r²SCAN gives a (010) slab of HgMgSe2 (Pmn2_1) an ionization potential of 6.01 eV.
r2SCAN+D4 gives GeSe3Si (P2_1/c) a calculated band gap of 1.30 eV.
r2SCAN+U+rVV10 gives Co2Te3O8 (C2/c) a bulk elastic modulus of 59 GPa. As measured, it has a bulk modulus of 40 GPa (powder, synchrotron X-ray diffraction in neon).
HSE06 fit to orders predicts that K2O8V3 (P4bm) (transition: Curie) has a HSE06 Weiss constant from a fit to ordered spin states of -3 K. In experiments on it, the Curie-Weiss temperature is -17 K (along c, from the ⁵¹V NMR shift, on a single crystal).
HSE gives LaRhO3 (Pnma) (temperature: 300) a lattice part of the thermal conductivity parallel to c at 300 K (Boltzmann transport theory, HSE06 hybrid DFT) of 6.76 W m⁻¹ K⁻¹. Experiment gives it a thermal conductivity of 1.5 W/(m K) (GdFeO3 type, polycrystal, 300 K).
r²SCAN gives the (210) surface of Rb2InAlF6 (Fm-3m) a γ_surf of 0.27 J m-2.
perturbation theory (r2SCAN) predicts that Ca3CdO4 (Cmmm) has an ε∞ used in AMSET of 3.9.
r2SCAN+U, with HSE06's ε∞ gives MoO3Y (Pnma) a highest zone-centre vibrational frequency including the LO shift of 688 1/cm.
the Boltzmann equation for a metal (on r2SCAN's electron-phonon coupling, with PBEsol's spin-orbit correction) predicts that TiW7 (P4/mmm) has an electron mean free path λ at 300 K (r2SCAN, with any SOC correction) of 24.4 nm, a phonon-limited electrical resistivity at 300 K (r2SCAN, including any spin-orbit correction) of 5.73 micro-ohm cm, a line resistivity at 8 nm linewidth and 300 K (square cross-section, r2SCAN with any spin-orbit coupling correction) of 22.2 micro-ohm cm, a τ_Drude (300 K, r2SCAN, SOC-corrected where applicable) of 26.2 fs, a resistivity anisotropy ρ_max/ρ_min of 1.06 and an electron-phonon resistivity at 300 K along the direction of highest conductivity of 5.52 micro-ohm cm.
r2SCAN+rVV10 predicts that I4Nb (Cmc2_1) has a D_calc of 5.49 g/cm^3, an E_compound − E_competing phases of -7 meV/atom and an E_coh per atom of 3.06 eV atom⁻¹. Experimentally, it has a density of 5.64 g/cm³.
r²SCAN predicts that Mo3Mn3C (Fd-3m) has a volume per atom of 13.0 A^3/atom.
r²SCAN gives Cu2S2Se2SiZn (C2) (temperature: 300) a phonon thermal conductivity κph in the direction where it is highest, from the Boltzmann equation with r2SCAN at 300 K of 5.27 W m⁻¹ K⁻¹, a κL (avg., isotopically pure, 300 K, r2SCAN-BTE) of 4.98 W m⁻¹ K⁻¹, a 4ph scattering rate Γ_4ph normalised by the total rate for heat-carrying modes at 300 K (BTE with r2SCAN force constants) of 11.8 %, a cutoff MFP giving half of the total lattice thermal conductivity at 300 K by the BTE with the r2SCAN meta-GGA of 130.4 nm, a lattice contribution to the thermal conductivity along a at 300 K (Boltzmann transport, r2SCAN functional) of 4.71 W m⁻¹ K⁻¹ and a lattice thermal conductivity along the b axis at 300 K (BTE, r2SCAN) of 4.77 W m⁻¹ K⁻¹.
r2SCAN with the coupling to phonons predicts that CoTa2 (I4/mcm) has a r2SCAN Sommerfeld coefficient of 8.08 mJ/(mol K²).
r²SCAN predicts that a (10-10) slab of Cs2I4O11 (P6_3) has a γ_surf of 0.28 J m-2.
optB86b-vdW gives HfTe3 (P2_1/m) a formation energy from the elements of -0.63 eV atom⁻¹.
HSE gives ZnSiSb2 (I-42d) a calculated band gap of 1.18 eV.
r2SCAN+U predicts that Ca2MnO5Ti (Ima2) has a D_calc of 3.82 g/cm^3 and an E_compound − E_competing phases of 35 meV/atom.
r2SCAN+U predicts that orthorhombic CrO3Y has a MFP above which phonons contribute half of κL at 300 K from the Boltzmann transport equation with r²SCAN+U of 62.5 nm and a four-phonon contribution to the total scattering rate of heat-carrying phonons at 300 K (BTE, r2SCAN+U) of 5.9 %.
r2SCAN+rVV10 gives Cu2MgGeTe4 (I-42m) a calculated direct gap Eg^dir of 0.41 eV.
HSE gives NaYO2 (C2/c) a calculated direct gap Eg^dir of 5.99 eV and a calculated fundamental gap including spin–orbit effects of 5.97 eV.
HSE predicts that MnC6H2O4N2·2H2O (P-1) has a calculated direct gap Eg^dir of 2.42 eV.
ensemble Monte Carlo (on r2SCAN's valleys corrected by HSE06) gives HgMg3Te4 (P-43m) an electron drift velocity at 100 kV/cm of 0.97 10⁷ cm/s.
r²SCAN gives O4SeSiSm2 (Pbcm) a rigidity modulus of 63 GPa and an elastic modulus of 160 GPa.
r²SCAN predicts that BeSnAsP (Cc) has a volume per atom of 21.0 A^3/atom.